According to HSE06, monoclinic GaHfNbO<sub>6</sub> (space group Pc, monoclinic) has a mean atomic volume of 11 A^3/atom.
At the r2SCAN+rVV10 level, chalcopyrite MgSnAs<sub>2</sub> (space group I-42d, tetragonal) shows a mean atomic volume of 27 A^3/atom.
According to r2SCAN, orthorhombic Cs<sub>2</sub>TlCuSnTe<sub>4</sub> (space group P2<sub>1</sub>2<sub>1</sub>2<sub>1</sub>, orthorhombic) has a mean atomic volume of 39 A^3/atom.
At the HSE06 level, tetragonal ZnAu<sub>2</sub>SiTe<sub>4</sub> (space group I-4, tetragonal) shows a mean atomic volume of 29 A^3/atom.
According to HSE06, orthorhombic Ca<sub>2</sub>In<sub>2</sub>O<sub>5</sub> (space group Cmcm, orthorhombic) has a mean atomic volume of 13 A^3/atom.
According to PBEsol, tetragonal KPd<sub>2</sub>Te<sub>2</sub> (space group I4/mmm, tetragonal) has a mean atomic volume of 25 A^3/atom.
According to HSE06, monoclinic Cu<sub>2</sub>MgIn<sub>2</sub>S<sub>5</sub> (space group Cm, monoclinic) has a mean atomic volume of 22 A^3/atom.
At the r2SCAN+rVV10 level, cubic Cs<sub>4</sub>Pb<sub>3</sub>Ge (space group P-43n, cubic) shows a mean atomic volume of 47 A^3/atom.
At the PBEsol level, rhombohedral Rb<sub>3</sub>KBa<sub>4</sub>Ti<sub>4</sub>Nb<sub>4</sub>O<sub>24</sub> (space group R3m, rhombohedral) shows a mean atomic volume of 13 A^3/atom.
According to rev-vdW-DF2, triclinic LiMoOBrF<sub>4</sub> (space group P1, triclinic) has a mean atomic volume of 15 A^3/atom.
At the r2SCAN level, rhombohedral NaZn<sub>2</sub>ScO<sub>4</sub> (space group R-3m, rhombohedral) shows a mean atomic volume of 12 A^3/atom.
When GaF3 (R-3c) is measured, the volume is 11.77 Å³/atom (293 K, diffraction). According to r2SCAN, rhombohedral gallium fluoride has a mean atomic volume of 12 A^3/atom.
At the r2SCAN level, rhombohedral Ni<sub>5</sub>O<sub>4</sub>(O<sub>2</sub>) (space group R-3m, rhombohedral) shows a mean atomic volume of 9 A^3/atom.
According to r2SCAN+rVV10, rhombohedral GaAlGe<sub>2</sub>Si<sub>4</sub>Te<sub>2</sub> (space group R3m, rhombohedral) has a mean atomic volume of 25 A^3/atom.
According to r2SCAN, Heusler Co2MnGa (space group Fm-3m) has a mean atomic volume of 11 A^3/atom.
According to r2SCAN, rhombohedral ScRhSe<sub>3</sub> (space group R3c, rhombohedral) has a mean atomic volume of 22 A^3/atom.